GGA-PBEsol run on orthorhombic ordered YSi0.5Ge0.5 in No. 38 finished: volume = 21.5 Å³ per atom
HSE run on rhombohedral CsCuF6 in No. 148 (remark: doubtful: two programs disagree under PBEsol) finished: volume = 17.9 Å³ per atom
LC-ωPBE run on tetragonal Zr2RuNiBi2 in No. 122 finished: volume = 20.1 Å³ per atom
EAM (force field) run on trigonal NiTi in No. 157, +1% uniaxial strain along [0001] (remark: doubtful) finished: volume = 14.2 Å³ per atom [observed: unstrained NiTi (P21/m): volume = 13.70 Å³/atom (diffraction)]